DFT results

At the r2SCAN level, Au₄Se₄Br₃F (P1, no. 1) shows a directionally averaged hole effective mass (harmonic mean) of 1.508 mₑ.
At the r2SCAN level, the magnesium cadmium zinc oxide MgCdZn₅O₇ (R3m, no. 160) shows a directionally averaged hole effective mass (harmonic mean) of 0.799 mₑ.
According to HSE06, BiSbSiO₅ (Cm, no. 8) has a calculated band gap of 3.73 eV.
According to r2SCAN+D3(BJ), ordered ZrS₀.₅Se₀.₅Te (P3m1, no. 156) (uniaxial strain ∥ [112̄0]: -0.5%) has a near-Fermi-level density of states (DOS, window half-width ≈ 0.2 eV) of 0.135 states/eV per atom, a strain energy of 0.199 meV per atom and a stress along the uniaxial loading direction (positive for tension) of -0.426 GPa.
At the SCAN level, YScSeS (Pm, no. 6) (remark: doubtful: it includes the strain energy of another functional's geometry) shows a ΔH_mix relative to YScSe₂ (R3m) and YScS₂ (R3m) of 7.985 meV per atom.
At the r2SCAN level, L12 Pt₃Al (-3.6% equibiaxial strain in (001), other strain components zero) (remark: without LO-TO splitting) shows a highest-frequency Γ mode without LO–TO splitting of 268 cm⁻¹.
In the lab, ThO2 (Fm-3m) at ambient pressure shows a volume of 14.63 Å³/atom (diffraction). At the r2SCAN level, ThO2 (Fm-3m) (at 9 GPa) shows an atomic volume of 14.1 Å^3/atom.
According to r2SCAN, GaAlAsSb (Pmm2) (-0.8% biaxial strain in the (001) plane) has a length of lattice vector a of 4.151 Å, a cell length b of 4.156 Å, a unit-cell parameter c of 5.958 Å, a mass density of 4.739 g/cm3, a mean nearest-neighbour distance of 2.522 Å and a minimum first-shell coordination distance d_min of Sb of 2.613 Å.
According to PBEsol, Y3BiO4Se2 (Amm2) has a formation energy from the elements of -2.61 eV per atom.
According to r2SCAN, the magnesium carbide MgC₂ (P4₂/mnm, no. 136) ((001)-plane biaxial strain: +1%) has a perpendicular strain ε⊥ along the (001) normal of -0.673 %.
At the r2SCAN level, ordered Cs₁.₅K₀.₅AuAs (Pm, no. 6) shows an atomic volume of 35.5 Å^3/atom.
At the HISS level, Ti2HfNi (P4/mmm) (remark: without LO-TO splitting) shows a highest-frequency Γ mode without LO–TO splitting of 270 cm⁻¹.